CuAlSnSe$_4$ (space group Imma) by TPSSh → calculated VBM–CBM gap 0.67 eV [expt.: CuAlSnSe4 (tetragonal): band gap = 1.9 eV]
Pb$_2$Hg$_2$ZnTe$_5$ (space group I$\bar{4}$m2), in the unit cell of Cd$_2$Hg$_2$ZnTe$_5$ by DFT-HSE06 → calculated VBM–CBM gap 1.06 eV
Zn$_3$CdGa$_2$N$_2$O$_4$ (space group P1), uniaxially strained by +1.5% along [100] by DD-r2SCANH → calculated VBM–CBM gap 2.33 eV
Mo3PtB4 (space group Pmmm), +1.5% uniaxial strain along [100] by DFT-HSE06 → calculated VBM–CBM gap 0.00 eV
B5Al3PSb7 (space group Pmm2) by DFT-PBEsol → calculated VBM–CBM gap 0.00 eV
Cu$_6$Hf$_2$TaAs$_6$ (space group P$\bar{3}$1m), biaxially strained by +3% in the (11$\bar{2}$0) plane by rev-vdW-DF2 → calculated VBM–CBM gap 0.00 eV
NaBaTiBiO6 (space group F-43m), -0.5% biaxial strain in the (001) plane by evGW0@r2SCAN → calculated VBM–CBM gap 2.85 eV
CsLuZnF$_6$ (space group P312) by MGGAC → calculated VBM–CBM gap 6.30 eV
BaSr$_4$Y$_4$ (space group I4/mmm), in the unit cell of BaSr$_4$Ca$_4$ by DFT-PBEsol → calculated VBM–CBM gap 0.00 eV
cinnabar (HgS) (space group P3221) by DD-r2SCANH → calculated VBM–CBM gap 2.72 eV [expt.: band gap = 2.0 eV]
CoNi$_6$Ga (space group P4/mmm) by DFT-r2SCAN → calculated VBM–CBM gap 0.00 eV
Mg$_3$SnSi$_2$O$_8$ (space group C2/m), biaxially strained by +1% in the (100) plane by evGW0@PBEsol → calculated VBM–CBM gap 4.02 eV
RuIn$_3$ (space group P4$_2$/mnm), (110) in-plane biaxial strain of +3%, no out-of-plane cell relaxation by DFT-r2SCAN → calculated VBM–CBM gap 0.38 eV
In$_3$Ga$_4$Sb$_4$As$_3$ (space group R3m) by WC → calculated VBM–CBM gap 0.00 eV
ruthenium monoboride (space group P$\bar{6}$m2), at 4.5 GPa by DFT-HSE06 → calculated VBM–CBM gap 0.00 eV
HfZrN$_2$O (space group I4mm) by LDA+U → calculated VBM–CBM gap 1.59 eV
Ga2F3 (space group C2/m), at 8 GPa by MS-PBEl → calculated VBM–CBM gap 2.24 eV
Ti$_3$Ni$_3$Si$_2$Ge (space group P$\bar{6}$), in the unit cell of Ti$_3$Pd$_3$Si$_2$Ge by DFT-HSE06 → calculated VBM–CBM gap 0.00 eV
Cs$_2$CuBrCl$_6$ (space group I4/mmm), +4.5% shear, axes [001] and [100] by HLE17 → calculated VBM–CBM gap 0.70 eV
Sn$_2$GeSeTe$_2$ (space group P3m1), biaxially strained by -1% in the (0001) plane by HSE12s → calculated VBM–CBM gap 0.38 eV
ScRh$_5$Sb (space group P4/mmm), in the unit cell of ScPd$_5$Sb by PBEsol+SOC → calculated VBM–CBM gap 0.00 eV
Sr$_2$CuZn$_2$Sb$_3$ (space group P6$_3$/mmc), at 2 GPa by PBEsol+D3(BJ) → calculated VBM–CBM gap 0.00 eV
W$_7$Co$_6$ (space group R$\bar{3}$m), biaxially strained by -2.4% in the (10$\bar{1}$0) plane by HSEsol → calculated VBM–CBM gap 0.00 eV
SnSSe (space group Pmc2$_1$) by HSE06+D3 → calculated VBM–CBM gap 1.46 eV [expt.: SnSSe (alloy, P-3m1): band gap = 1.59 eV (nanostructure, diffuse reflectance)]